Compound, Symmetry, System, Functional, Remark, top zone-centre optical mode [1/cm], lab value
orthorhombic NaAgTe, Cmme, -, PBEsol, doubtful; without LO-TO splitting, 207, -
monoclinic CaMg5Se6, C2/m, -0.5% (100) biaxial strain, r2SCAN, without LO-TO splitting, 320, -
Y2H2SeS3, Pm, "+1.5% uniaxial strain along [010], other dimensions held", r²SCAN+D3(BJ), without LO-TO splitting, 2647, -
rhombohedral LiCa2AgCl6, R3, -, PBEsol, without LO-TO splitting, 254, -
CdSnZn2Te4, C2/m, -, r2SCAN, without LO-TO splitting, 144, -
tetragonal AuCu3Zn4, P4/mmm, sheared by +3% between the [100] and [001] axes, r2SCAN, without LO-TO splitting, 216, -
trigonal ZrNb3C2P2, P3m1, -, PBEsol, without LO-TO splitting, 616, -
tetragonal MgGeAs2, I-42d, pressurized to 4.5 GPa, PBEsol, without LO-TO splitting, 317, -
hexagonal RbCuS, P63/mmc, -, HSE06, without LO-TO splitting, 224, -
tetragonal Ca3Zn2Ga, P4/mmm, +0.5% (100) biaxial strain, PET-OMAD-S (machine-learned potential), without LO-TO splitting, 177, -
Sr2PtPd3, R-3m, +0.8% biaxial strain in the (10-10) plane, r2SCAN, without LO-TO splitting, 208, -
trigonal ordered In0.25Ga0.75P0.5As0.5, P3m1, pressurized to 4 GPa, HSE06, without LO-TO splitting, 395, -
Zn4SSe2Te, P-4m2, -, PBEsol, without LO-TO splitting, 285, -
Hg2Zn2Se3Te, Cm, -1.2% biaxial strain in the (001) plane, PBEsol, without LO-TO splitting, 216, -
Mg2NbPd3, P4/mmm, -1% biaxial strain in the (100) plane, PBEsol, without LO-TO splitting, 302, -
rhombohedral La2Pd3Ge, R-3m, -, r2SCAN, without LO-TO splitting, 200, -
orthorhombic ordered Sc0.75In0.25N, Pmmn, -, r2SCAN, without LO-TO splitting, 656, -
YRuIr, Imma, +3% biaxial strain in the (001) plane, r2SCAN, without LO-TO splitting, 221, -
trigonal Mg2Pd, P-3m1, -, PBEsol, without LO-TO splitting, 340, -
tetragonal CdAg2TiS4, I-4, -, PBEsol, without LO-TO splitting, 400, -
monoclinic NaAlS2, C2, at the lattice parameters of NaAlSe2, PBEsol, without LO-TO splitting, 491, -
trigonal BeTe, P-3m1, -, rev-vdW-DF2, without LO-TO splitting, 469, "BeTe (F-43m): highest zone-centre phonon 461 cm⁻¹ (film, Raman scattering)"
tetragonal YSc2InN4, I4/mmm, -, PBEsol, without LO-TO splitting, 542, -
trigonal Sn3Pb3Si2, P3m1, -0.5% (0001) biaxial strain, PBEsol, without LO-TO splitting, 402, -
IrO2, P42/mnm, +3.38% shear strain between [100] and [001], HSE06, without LO-TO splitting, 770, "unstrained IrO2 (rutile, P42/mnm): highest zone-centre phonon 752 cm⁻¹ (Raman scattering)"
monoclinic Mg2As2O7, C2/m, pressurized to 15 GPa, PBEsol, without LO-TO splitting, 1053, "Mg2As2O7 (C2/m) at ambient pressure: highest zone-centre phonon 1006 cm⁻¹ (powder, highest infrared absorption maximum)"
tetragonal CaPtSiGe2, I4mm, +2.4% (110) biaxial strain, PBEsol, without LO-TO splitting, 364, -
trigonal Sn3SeS5, P3m1, "(0001) biaxial strain, ε∥ = +1.5%, ε⊥ = 0", r²SCAN+D3(BJ), without LO-TO splitting, 345, -
VPt3, Pm-3m, -1.5% uniaxial strain along [001], MEAM (force field), without LO-TO splitting, 297, -
orthorhombic Ni2Al, Cmc21, pressurized to 2.5 GPa, EAM (force field), without LO-TO splitting, 394, -
rhombohedral ordered In0.6Al0.4As0.2Sb0.8, R3m, pressurized to 1.5 GPa, PBEsol, without LO-TO splitting, 355, -
monoclinic Cu2CdSiS2Te2, C2, -, HSE06, without LO-TO splitting, 485, -